1. ordered MnIn₀.₅Al₀.₅ (P4/mmm): PET-OMat-S (machine-learned potential) shear modulus (Hill average) 65.20 GPa, Young's modulus (Hill average) 158.6 GPa, elastic constant C11 216.5 GPa, elastic constant C12 37.38 GPa, elastic constant C13 56.47 GPa, elastic constant C33 124.3 GPa
2. Ta₂NbHfN₄ (Pmm2): r2SCAN+SOC density of states within about 0.2 eV of the Fermi level 0.417 states/eV per atom
3. VSe (P6₃/mmc), -0.8% biaxial strain in the (0001) plane: DFT (LDA) (remark: not the ground state) density of states within about 0.2 eV of the Fermi level 1.209 states/eV per atom, mean Fermi velocity 2.200 10⁵ m/s, spin polarisation near the Fermi level 40.10 %, largest spin moment on one atom 1.809 μB, energy relative to the unstrained cell 0.658 meV/atom, mean in-plane stress, positive in tension -0.496 GPa
4. TiTaAu (P4/nmm): SCAN density of states within about 0.2 eV of the Fermi level 0.824 states/eV per atom
5. ordered Ga₀.₇₅Al₀.₂₅P₀.₂₅Sb₀.₇₅ (R3m): hybrid DFT (HSE06) volume 26.8 Å³/atom
6. TaHfMoRh (P4mm), on the lattice of TaNbMoRh: DFT (r2SCAN) density of states within about 0.2 eV of the Fermi level 0.489 states/eV per atom, Drude plasma energy (mean over directions) 3.777 eV, Drude plasma energy (in the basal plane) 4.162 eV, Drude plasma energy (along c) 2.856 eV, resistivity times mean free path, ρλ (mean over directions) 19.30 10⁻¹⁶ Ω m², resistivity times mean free path, ρλ (in the basal plane) 15.44 10⁻¹⁶ Ω m²
7. MgNbCo₂ (P4/mmm), on the lattice of MgNbPt2: HSEsol (remark: doubtful) mean Fermi velocity 5.634 10⁵ m/s
8. BeAg2TiS4 (I-42m): DFT (PBEsol) (remark: without LO-TO splitting) highest zone-center phonon 478 cm-1
9. NaCl-type AgI: r2SCAN+D3(BJ) volume 28.0 Å³/atom [expt.: AgI (P6mm): volume = 34.45 Å³/atom (diffraction)]
10. Sc3Zn2Al (P-3m1): DFT (PBEsol) lowest optical phonon at the zone centre (negative if imaginary) 87.89 cm⁻¹
11. TiNiGe (Pnma), -0.75% biaxial strain in the (001) plane: DFT (PBEsol) theoretical band gap 0.00 eV
12. MgLu2TiO6 (R-3): DFT (LDA) (remark: doubtful: it includes the strain energy of another functional's geometry) formation energy -3.59 eV/atom
13. Ta₉Sn₂Pb (C2/m): hybrid DFT (HSE06) (remark: without LO-TO splitting) highest zone-center phonon 211 cm-1
14. Mg₂Sc₃AlO₈ (R3̄m): DFT (PBEsol) elastic constant C33 286.6 GPa, elastic constant C44 69.90 GPa, Poisson's ratio (Hill average) 0.287, longitudinal speed of sound in a polycrystal 8.604 km/s, transverse speed of sound in a polycrystal 4.699 km/s, elastic Debye temperature 695.9 K
15. RbAcS2 (P63/mmc): DFT (PBEsol) static dielectric constant 11.6
16. KB₃S₅ (P1), -2.4% uniaxial strain along [010]: DFT (PBEsol) lowest optical phonon at the zone centre (negative if imaginary) 68.56 cm⁻¹